Computed values

Formula & Space group & System & experiment & Theory & Remark & Total magnetic moment per atom [μB per atom] \\
\hline
In$_6$MnSi$_2$O$_9$ & Fm-3m, No. 225 & - & - & DFT-r2SCAN & - & 0.17 \\
TiNbVN3 & Imm2 & +3% uniaxial strain along [100], other dimensions held & - & DFT-PBE & - & 0.15 \\
Ru2Co2PtAl5 & P4mm & +1.2% uniaxial strain along [001] & - & DFT-PBE & - & 0.03 \\
FePd & R-3m & - & FePd (disordered fcc, Fm-3m): saturation moment per atom = 1.5 μB (298 K, atomically disordered) & DFT-PBEsol & - & 1.63 \\
CaCoNiP$_2$ & I-4m2, No. 119 & - & - & DFT-PBE & - & 0.16 \\
Cd$_4$Mn$_2$S$_3$Se$_3$ & P3m1, No. 156 & same cell size and shape as Cd$_4$Zn$_2$S$_3$Se$_3$ & - & DFT-PBE & - & 0.83 \\
Fe3PtNi & P4mm & +0.8% uniaxial strain along [001] & - & DFT-PBEsol & doubtful & 1.80 \\
FeCu & I4$_1$/amd, No. 141 & - & FeCu (alloy, Fm-3m): saturation moment per atom = 1.162 μB (0 K, saturation magnetization) & vdW-DF-cx & - & 1.24 \\
Co$_3$NiCu & R3m, No. 160 & uniaxial [0001] strain of +1.6%, laterally clamped & - & DFT-PBEsol & - & 1.12 \\
VOCl (vanadium(III) oxychloride) & - & freestanding sheet, -2% in-plane biaxial strain & - & DFT-PBEsol & - & 0.67 \\
TaCo$_7$ & P4/mmm, No. 123 & same cell size and shape as MnCo$_7$ & - & DFT (LDA) & - & 0.76 \\
Ta$_2$CrC$_3$ & Immm, No. 71 & - & - & DFT-PBEsol & - & 0.36 \\